According to PBE, the (11-20) surface of LaYO3 (space group P3m1) (3.8 Å film) has an ionization energy of 4.3 eV.
According to PBEsol, the (11-20) surface of CaAl2Si2 (space group P-3m1) (4.1 Å film) has an ionization energy of 4.4 eV.
At the HSE06@PBE level, the (100) face of Ga4AlP5 (space group Imm2) (3.9 Å film) shows an ionization energy of 6.2 eV.
Experimentally, GaSe (phase not stated) has an ionisation energy of 5.4 eV. At the PBE+D3(BJ) level, an ultrathin sheet of 2H β-gallium selenide (4 layers) shows an ionization energy of 5.2 eV.
Measurements on Sb2Se3 (orthorhombic, Pbnm setting, Pnma) find an ionisation energy of 5.13 eV ((100) face, XPS valence band edge and secondary electron cut-off). According to rev-vdW-DF2, an ultrathin sheet of rhombohedral antimony triselenide (1 layer) has an ionization energy of 5.6 eV.
At the HSE06@PBE level, a neutral Mo-on-W antisite defect (MoW) (site 1 of 2) in a sheet of W2MoS6 (27-atom cell) shows an ionization energy of 6.0 eV.
At the LDA level, an ultrathin sheet of WSSe (space group P-3m1) (4 layers) shows an ionization energy of 4.7 eV.
According to PBE, the (100) surface of Si5C (space group Imm2) (3.5 Å film) has an ionization energy of 5.2 eV.